First-principles data

According to vdW-DF, Ga2Al4N3P3 (space group P3m1) has a heat of formation of -0.71 eV atom⁻¹.

According to PBEsol, TaAsSe (space group P4/nmm) (remark: doubtful: the cell is unstable against strain in DFT) has a stiffness matrix element C11 of 104.1 GPa, a stiffness matrix element C12 of 167.0 GPa, a stiffness matrix element C13 of 102.9 GPa, a stiffness matrix element C33 of 216.8 GPa and a stiffness matrix element C44 of 1.97 GPa.

According to HSE06, Cd₂Zn₃Se₃Te₂ (space group R3m) (at a pressure of 2 GPa) has a (V − V_0)/V_0 of -3.614 %.

According to r2SCAN, Ca₄CdSn₂ (space group R3̄m) (at a pressure of 8 GPa) has a V/N of 26.6 Å³/atom.

At the LDA level, Li₂BaGeSTeSe₂ (space group Cm) shows a V/N of 24.9 Å³/atom.

At the PBEsol level, Ca₂CoPtN (space group P4/mmm) shows a V/N of 16.8 Å³/atom.

At the HSE06 level, NbW4PtAl2 (space group Pm) shows an electronic DOS in a window of about ±0.2 eV centered on the Fermi energy of 0.418 states/eV per atom.

At the r2SCAN level, Mn₄P₃ (space group C2/m) (at a pressure of 3 GPa) shows a V/N of 12.4 Å³/atom.

According to HSE06+D3, rhombohedral S ((112̄0)-plane biaxial strain: -2.25%) has a V/N of 25.1 Å³/atom. Experiment gives unstrained S (R-3) a volume of 24.10 Å³/atom (diffraction).

At the PBEsol+DMFT level, VS₂ (space group R3m) (at a pressure of 0.5 GPa) shows a calculated E_g of 0.00 eV.

According to PBEsol, Heusler TiCo₂Al has a V/N of 12.0 Å³/atom.

At the PET-OMat-S (machine-learned potential) level, ordered In₀.₇₅Ga₀.₂₅As (space group I4/mmm) ((001)-plane biaxial strain: -0.8%) shows an E_strained − E_unstrained of 1.163 meV atom⁻¹ and an average in-plane stress (tensile positive) of -1.040 GPa.